Simulation summary

orthorhombic Mg3La4 (Cmmm), neutral lanthanum vacancy defect (Vac_La) (14-fold site), cell size N_atoms = 28 / HSE06 hybrid DFT / density of electronic states g(E) within roughly 0.4 eV on either side of the Fermi level 1.038 states/eV per atom
orthorhombic ordered Hf0.5Zr0.5N (Pmmn), (100)-oriented surface, d_slab = 14.1 Å / DFT-LDA (remark: doubtful: it includes the strain energy of another functional's geometry) / surface energy 2.93 J m⁻²
orthorhombic RbFeS2 (Immm) / DFT-LDA / largest local magnetic moment (spin contribution) 3.034 μB [measured: RbFeS2 (C2/c): ordered moment 1.83 μB (for Fe)]
tetragonal CsCuC2 (P42/mmc), nitrogen substitutional on carbon (N_C), 1 of 16 replaced / AM05 (remark: doubtful) / total magnetic moment per cell 0.217 μB / largest local magnetic moment (spin contribution) 0.051 μB
V4Co5 (I4/mmm) / SevenNet-0 (machine-learned potential) / lowest optical phonon frequency at Γ (imaginary shown as negative) 107.9 cm⁻¹
rhombohedral Ni3Fe (R-3m) / r2SCAN meta-GGA / net magnetic moment μ 1.25 μ_B/atom [measured: Fe0.25Ni0.75 (Pm-3m): saturation moment per atom 1.22 μB (single crystal, 300 K, atomically ordered, volume magnetization)]
rhombohedral YTi6Sn4 (R-3m), (10-11)-oriented surface, d_slab = 4.8 Å / DFT (PBEsol) / work function φ 4.04 eV
trigonal Mg3Cd2ZnS6 (P3m1), neutral hydrogen interstitial defect (H_i), cell size N_atoms = 48 / HSE06 hybrid DFT (remark: doubtful) / total magnetic moment per cell 0.500 μB / largest local magnetic moment (spin contribution) 0.106 μB
orthorhombic PdNi2B (Cmcm), (001)-oriented surface, d_slab = 6.6 Å / EV93 / calculated band-gap energy 0.00 eV
tetragonal BaIrSnGe (P4/nmm), (100)-oriented surface, d_slab = 10.5 Å / DFT (PBEsol) / surface energy 0.70 J m⁻²
cubic SrCa3Pt (Pm-3m), neutral strontium-on-platinum antisite defect (Sr_Pt), cell size N_atoms = 40 / r2SCAN meta-GGA / density of electronic states g(E) within roughly 0.4 eV on either side of the Fermi level 0.686 states/eV per atom
tetragonal TiNb2Ge2 (P4/mbm), neutral titanium vacancy defect (Vac_Ti), 30-site supercell, all Δμ = 0 relative to the elemental phases / MS-PBEl (remark: doubtful: it includes the strain energy of another functional's geometry) / formation energy E_f 3.15 eV